Calculated properties

β-trisilicon tetranitride; vdW-DF-cx; calculated smallest direct gap: 4.392 eV; vs experiment: Si3N4 (cubic spinel, Fd-3m): band gap 4.8 eV (powder, soft X-ray absorption and emission spectroscopy)
cubic aluminium antimonide(110) surface, thickness t = 10.8 Å; LDA; mean distance to the nearest neighbour: 2.631 Å; distance between the film's outermost nuclei: 9.135 Å; shortest distance between two atoms: 2.611 Å
gallium sesquiselenide (Ga2Se3) (R-3c), (0001) surface plane, thickness t = 8.8 Å; PBEsol; mean distance to the nearest neighbour: 2.555 Å; distance between the film's outermost nuclei: 5.993 Å; shortest distance between two atoms: 2.499 Å
Sb4Sc2Se6Te3 (P1), neutral Se vacancy defect (Vac(Se)) (site 5 of 6), 30 atoms/cell; PBE+D3(BJ); calculated widest gap near the Fermi level: 0.254 eV; calculated gap between filled and empty levels: 0.254 eV
Al3Ru2, (001)-oriented film, thickness of about 14 Å, with substitution of the outermost Al by Co; PBE; density of states within about 0.2 eV of the Fermi level: 0.750 states/eV per atom; spin polarisation near the Fermi level: -37.49 %; largest spin moment on one atom: 1.854 μB
ditantalum pentoxide (Ta2O5) (Cmmm), (010) surface plane, thickness t = 13.1 Å; BLYP; calculated smallest direct gap: 1.909 eV; vs experiment: bulk Ta2O5 (Amm2): band gap 4.0 eV (powder, diffuse reflectance)
Ag3Cu2Ni3Sn4 (P2/m); BLYP (remark: doubtful: it relaxed to a cell whose proportions differ from the given one's by over 8%); formation energy: 0.16 eV per atom
chalcopyrite ZnSiP2 (I-42d); r2SCAN; lattice constant a: 5.373 Å; lattice constant c: 10.46 Å; density: 3.420 g/cm³; mean distance to the nearest neighbour: 2.280 Å; shortest distance between two atoms: 2.253 Å; vs experiment: a = 5.398 Å (chalcopyrite, X-ray diffraction), density 3.39 g/cm³ (X-ray)
zinc silicon nitride (ZnSiN2) (P3m1), Zn-site Cu (Cu(Zn)), substitution level 1/9; PBE; largest spin moment on one atom: 0.320 μB
GeSi2 (Cm), Ge-site As (As(Ge)) (site 4 of 4), substitution level 1/12; PBE; substitution energy: 0.48 eV
NiPtSi2 (Pmn21); LDA (remark: doubtful: it includes the strain energy of another functional's geometry); formation energy: -0.62 eV per atom
FeMnSe2 (P-4m2), two-dimensional structure, 4-layer; rev-vdW-DF2; density of states within about 0.2 eV of the Fermi level: 0.894 states/eV per atom; spin polarisation near the Fermi level: 1.07 %; largest spin moment on one atom: 1.544 μB
Ni6Pt(100) surface (C2/m), thickness t = 5.0 Å; PBEsol; density of states within about 0.2 eV of the Fermi level: 1.766 states/eV per atom; spin polarisation near the Fermi level: -75.33 %; largest spin moment on one atom: 0.754 μB
ZnSiSb2 (R3m); AM05; density of states within about 0.4 eV of the Fermi level: 0.223 states/eV per atom
Al2Os (I4/mmm), neutral O interstitial (O(i)), -1.6% biaxial (001) strain, 27-atom supercell, Os-rich conditions; PBE; formation energy: -0.91 eV
ordered In0.5Ga0.5Te(11-20) surface (R-3m), thickness t = 8.5 Å; vdW-DF-cx; work function: 4.63 eV